Simulation summary

AlSc3, (111) slab, ca. 10 Å thick, outermost scandium exchanged for zirconium; GGA-PBEsol; density of states within about 0.2 eV of the Fermi level: 1.335 states/eV per atom
CdZn3S3Te (Pmm2); PET-OMat-S (machine-learned potential); volume: 23.8 Å³/atom
Ba3MgNb2O9 (P-3m1), neutral Ba vacancy (site 1 of 2), 30-atom cell, from the pure elements; LDA (remark: doubtful: it includes the strain energy of another functional's geometry); formation energy: 10.49 eV
MoW2NbSe8 (No. 25), point defect Cl_Se (site 1 of 4), 1-in-16 replacement; MACE-MPA-0 (machine-learned potential) (remark: doubtful: it includes the strain energy of another functional's geometry); substitution energy: 0.59 eV
FeO (P42/mmc); SevenNet-l3i5 (machine-learned potential) (remark: not the ground state); volume: 12.7 Å³/atom; vs experiment: FeO (R-3m): volume = 10.07 Å³/atom (8 K, diffraction)
hexagonal perovskite NiRbCl3; GGA-PBEsol; volume: 23.8 Å³/atom; vs experiment: volume = 24.74 Å³/atom (diffraction)
NaHS (No. 11); LAK; computed widest gap near the Fermi level: 4.252 eV; computed gap between filled and empty levels: 4.252 eV
(010)-oriented AlSc4N5 surface (No. 71), slab thickness = 8.9 Å; r²SCAN; mean distance to the nearest neighbour: 2.145 Å; distance between the film's outermost nuclei: 6.675 Å; shortest distance between two atoms: 2.053 Å
(100)-oriented TiHfO4 surface (No. 113), slab thickness = 7.1 Å; GGA-PBEsol; electron affinity: 5.23 eV
BP, (110) film, about 10 Å thick, with Sb for the outermost P; GGA-PBEsol; density of states within about 0.2 eV of the Fermi level: 0.183 states/eV per atom
PVO4 (No. 82); WC (remark: doubtful: it includes the strain energy of another functional's geometry); formation energy: -2.11 eV/atom
Nb2TaCN2 (No. 156), point defect W_Nb (next to 6 N), 1-in-8 replacement; GGA-PBEsol; density of states within about 0.4 eV of the Fermi level: 0.303 states/eV per atom
(10-10)-oriented lonsdaleite-type Sn surface, H-terminated 4.0 Å slab; PBE+D3 (remark: doubtful: it includes the strain energy of another functional's geometry); surface energy relative to the bulk and H2 molecules: 0.477 J/m²
Pt3Ga7 (Im-3m), Ge substituting for Ga (4-fold site), 1 in 28; GGA-PBEsol; lattice constant a: 8.768 Å; mean distance from the doped site to its 4 nearest neighbours: 2.582 Å; change in volume per atom: 0.093 %
Hf2CN (No. 2), point defect B_C, 1-in-8 replacement; GGA-PBE; substitution energy: 0.84 eV
RbPb2AsBr2 (P-6m2), (11-20) surface, 4.3 Å film; GGA-PBEsol; ionization energy: 4.38 eV
MoWSe4 (No. 59), atomically thin sheet, number of layers: 2; LAK; ionization energy: 5.17 eV
IrCo2PdSi8 (No. 10); MACE-MPA-0 (machine-learned potential); formation energy: -0.41 eV/atom
HgGeNAs (P3m1), (11-20) surface, 7.7 Å film; TPSS; electron affinity: 4.18 eV
AlGaInP3 (No. 8), point defect V_P⁰ (next to 1 Al, 2 Ga and 1 In), (100) biaxial strain ε = +1.6% (indexed on the ordered crystal's axes), 36 atoms per cell; r²SCAN (remark: doubtful: the moment doesn't fit the electron count, so bands are partly filled on this k-mesh); net spin moment of the cell: 0.666 μB; largest spin moment on one atom: 0.088 μB
Zn3Mg3SSe5 (No. 8); r²SCAN (remark: doubtful: it includes the strain energy of another functional's geometry); formation energy: -1.15 eV/atom
Y3Na3Se2S4 (No. 2); r²SCAN; density: 3.640 g/cm³; mean distance to the nearest neighbour: 2.799 Å; lattice constant a: 6.974 Å; lattice constant b: 6.976 Å; lattice constant c: 7.118 Å; mean distance from S to its 6 nearest neighbours: 2.856 Å
AgK2P (No. 63); HSE06+D3(BJ); computed band gap: 1.84 eV
YCl (R-3m), sheet, 2 layers; r²SCAN+rVV10; density of states within about 0.2 eV of the Fermi level: 1.803 states/eV per atom